PET-MAD-S 1.6 (machine-learned potential) run on famatinite Cu₃SbS₄ in I4̄2m, (100) biaxial strain, ε∥ = +2.4%, ε⊥ = 0 finished: energy relative to the unstrained cell = 10.79 meV/atom, mean in-plane stress, positive in tension = 3.550 GPa
DFT (PBEsol) run on Cs₂MgSiS₄ in I4̄2m finished: elastic constant C13 = 6.69 GPa, elastic constant C33 = 109.2 GPa, elastic constant C44 = 6.94 GPa, Poisson's ratio (Hill average) = 0.305, longitudinal speed of sound in a polycrystal = 3.510 km/s, transverse speed of sound in a polycrystal = 1.860 km/s
GW (G0W0 from HSE06) run on BP in P-6m2 finished: calculated smallest direct gap = 1.416 eV; vs experiment: BP (F-43m): smallest direct gap = 4.25 eV (film, photo- and electroreflectance)
r2SCAN meta-GGA run on RuRhGaGe in F4̄3m finished: volume = 13.6 Å³ per atom
DFT (PBEsol) run on SrRu₂As₂ in I4/mmm finished: lowest optical phonon at the zone centre (negative if imaginary) = 102.8 cm⁻¹
vdW-DF3-opt2 run on AlGa₃Se₄F₄ in P3m1 finished: hole mass (harmonic mean over directions) = 0.472 m_e
r2SCAN meta-GGA run on Sc2MnOs2Sn in P-3m1 finished: magnetic moment = 0.51 μB per atom
r²SCAN+D3(BJ) run on BaScAgSe₃ in Cmcm finished: volume = 25.0 Å³ per atom
AM05 run on BaTaBiO₆ in P312 finished: calculated band gap = 1.13 eV
DFT (PBEsol) run on Cs₂TeI₆ in Fm3̄m finished: longitudinal speed of sound in a polycrystal = 2.006 km/s, transverse speed of sound in a polycrystal = 1.106 km/s, elastic Debye temperature = 104.4 K
r2SCAN meta-GGA run on Ru2Ga3 in I4/mmm, +1.5% uniaxial strain along [100] finished: density of states within about 0.2 eV of the Fermi level = 0.345 states/eV per atom, energy relative to the unstrained cell = 2.214 meV/atom, uniaxial stress, positive in tension = 3.384 GPa
vdW-DF-C09 run on rutile SnO₂ in P4₂/mnm, biaxially strained by -0.75% in the (100) plane finished: volume = 12.6 Å³ per atom; vs experiment: unstrained SnO2 (P42/mnm): volume = 11.92 Å³/atom (diffraction)
DFT (PBEsol) run on HgZn₃S₄ in Cm, at 2 gigapascals finished: lowest optical phonon at the zone centre (negative if imaginary) = 28.67 cm⁻¹
r2SCAN meta-GGA run on InGaBP₃ in Cm finished: hole mass (harmonic mean over directions) = 0.239 m_e
PBEsol on HSE06 bands+SOC run on NaBiSe2 in R3m finished: electron mobility at 300 K (mean over directions) = 120.4 cm²/(V s), electron mobility at 300 K (in the basal plane) = 159.2 cm²/(V s), electron mobility at 300 K (along c) = 42.86 cm²/(V s), hole mobility at 300 K (mean over directions) = 16.39 cm²/(V s), hole mobility at 300 K (in the basal plane) = 16.75 cm²/(V s), hole mobility at 300 K (along c) = 15.68 cm²/(V s)
HSE06 hybrid DFT run on KLaHf2O6 in P4/mmm finished: formation energy = -3.47 eV per atom
BEEF-vdW run on RhCoAl₂ in Fm3̄m finished: lowest optical phonon at the zone centre (negative if imaginary) = 211.9 cm⁻¹
rev-vdW-DF2 run on Ag₂ScF₅ in Immm, at 6 gigapascals finished: volume = 13.4 Å³ per atom
HSE06 hybrid DFT run on Hg₃ZnS₄ in R3m finished: volume = 24.4 Å³ per atom
HSE06 hybrid DFT run on Sc3In2N5 in I4/mmm (remark: doubtful: it includes the strain energy of another functional's geometry) finished: formation energy = -1.14 eV per atom
BEEF-vdW run on anatase-type TaNO, biaxially strained by +1.5% in the (001) plane finished: volume = 13.6 Å³ per atom; vs experiment: unstrained TaNO (P21/c): volume = 10.66 Å³/atom (diffraction)
DFT (PBEsol) run on Al4NP3 in P3m1 finished: elastic constant C13 = 59.21 GPa, elastic constant C33 = 203.8 GPa, elastic constant C44 = 38.23 GPa, Poisson's ratio (Hill average) = 0.307, Vickers hardness (empirical estimate) = 6.548 GPa, longitudinal speed of sound in a polycrystal = 7.866 km/s
PBEsol+D3(BJ) run on K₂O in P4₂/mnm finished: electron effective mass = 0.38 electron masses
SevenNet-0 (machine-learned potential) run on Ba₂MgSi in Amm2 (remark: without LO-TO splitting) finished: highest zone-center phonon = 229 cm⁻¹
DFT (PBEsol) run on Li₄ZnN₂ in R3̄m finished: static dielectric constant = 9.8
r2SCAN meta-GGA run on Zn₄HgS₅ in R3m finished: hole mass (harmonic mean over directions) = 0.538 m_e
SevenNet-0+D3(BJ) (machine-learned potential) run on La₄Te₃SeCl₄ in Fmm2 finished: volume = 33.5 Å³ per atom
DFT-LDA run on HfNb₂VN₄ in P3m1 finished: formation energy = -1.57 eV per atom
r²SCAN+rVV10 run on LaLuTa2O8 in C2 finished: hole mass (harmonic mean over directions) = 1.931 m_e, energy of mixing from LuTaO4 and LaTaO4 in the C2/c structure = 23.52 meV/atom
DFT (PBEsol) run on WPtCu in P4/nmm finished: volume = 14.0 Å³ per atom
r²SCANh run on CdHgC4N4Se3S in P1 finished: volume = 22.6 Å³ per atom
DFT (PBEsol) run on NbVAu₂ in P4/mmm, biaxially strained by -0.75% in the (110) plane finished: lowest optical phonon at the zone centre (negative if imaginary) = 86.55 cm⁻¹